formula  space group  system  functional  remark  result  observed
Hf4CNS2  #149  -  MACE-MPA-0 (machine-learned potential)  -  energy of formation -1.5 eV/atom  -
InGaAlAs3  #43  -  PW91  -  computed band gap 0.5 eV  -
Y2ScAlN4  #166  -  PET-OMat-S (machine-learned potential)  -  bulk modulus 172 GPa  -
InSe  #140  under uniaxial strain of -3% in the [001] direction  DFT-PBEsol  -  energy relative to the unstrained cell 5.149 meV/atom; uniaxial stress, positive in tension -2.074 GPa  -
NbWO4  Cmmm  -  DFT-PBEsol  -  lowest optical phonon at the zone centre (negative if imaginary) 127.5 cm⁻¹  -
NaY2CuS4  #63  under uniaxial strain of +1.5% in the [001] direction, other dimensions fixed  DFT-PBEsol  -  mean distance to the nearest neighbour 2.539 Å; shortest distance from Y to its first shell of neighbours 2.687 Å; longest distance from Y to its first shell of neighbours 2.770 Å  -
ScNbO4  #115  -  GLLB-SC  -  computed band gap 4.0 eV  ScNbO4 (monoclinic wolframite-type, P2/c): band gap 4.8 eV (powder, UV-vis diffuse reflectance)
rutile RuO2  -  -  optB88-vdW  without LO-TO splitting  top optical phonon 697 cm-1  highest zone-centre phonon 716 cm⁻¹ (rutile, single crystal, B2g, highest of Raman-active modes only, Raman scattering)
wurtzite AlN  P63mc  -3% uniaxial strain along [11-20]  DFT-r2SCAN  -  hole mass (harmonic mean over directions) 0.845 m_e  -
BaPbO2  #123  -  DFT-PBE  -  density 7.753 g/cm³; mean distance to the nearest neighbour 2.703 Å; lattice constant a 3.863 Å; lattice constant c 5.405 Å; mean distance from the Pb site to its 6 nearest neighbours 2.722 Å  -
Pd4GeSi  #174  -  DFT-PBE  -  density of states within about 0.4 eV of the Fermi level 0.211 states/eV per atom  -
Ag2CuSn  #31  [001]–[100] shear strain: +2.25%  PET-OMAD-S (machine-learned potential)  -  energy relative to the unstrained cell 1.002 meV/atom; shear stress 0.766 GPa  -
Li2LaSn  Fm-3m  -  DFT-PBE  -  density of states within about 0.2 eV of the Fermi level 0.363 states/eV per atom; mean Fermi velocity 6.215 10⁵ m/s; shear modulus (Hill average) 29.71 GPa; Young's modulus (Hill average) 72.85 GPa; elastic constant C11 89.02 GPa; elastic constant C12 21.98 GPa  -
LaLuAl2O6  #123  7.5 GPa  DFT-r2SCAN  -  volume 10 Å³/atom  -
TaIrO4  #65  -  DFT-r2SCAN  without LO-TO splitting  top optical phonon 752 cm-1  -
ZrNbN2  #141  +1% (001) biaxial strain  WC  doubtful: it includes the strain energy of another functional's geometry  energy relative to the unstrained cell -1.426 meV/atom  -